Calculated properties

demicheleite-(Cl) (bismuth sulfochloride) (+3% strain applied along the [001] axis) was studied in optB88-vdW, where its calculated band gap equals 1.79 eV. Measurements on unstrained BiSCl (Pnma) find a band gap of 1.89 eV (experimental value quoted from Springer Materials).